When MoS2 (P63/mmc) at ambient pressure is measured, the highest zone-centre phonon is 470 cm⁻¹ (300 K, infrared reflectivity).
Task: estimate the GFN1-xTB (tight binding) result for 3R-MoS2 (at 1.5 GPa) (remark: doubtful: it relaxed to a cell whose proportions differ from the given one's by over 8%; without LO-TO splitting).
Answer: highest optical phonon frequency at Γ 409 cm-1

Task: estimate the PBEsol result for beta-ZrSi.
Answer: polycrystalline longitudinal sound velocity 7.009 km s⁻¹, polycrystalline shear wave velocity 4.120 km s⁻¹ and Debye characteristic temperature from elastic data 526.0 K

Q: What does PBE give for Mn1 O7 Sb2 Zn1 (No. 5) (+1.6% uniaxial strain along [010])?
A: The largest local magnetic moment (spin contribution) is 4.421 μ_B, the energy relative to the unstrained structure is 0.436 meV atom⁻¹ and the tension-positive uniaxial stress is 0.572 GPa.

Q: What does PBEsol give for wurtzite SnC?
A: The theoretical bandgap is 0.97 eV.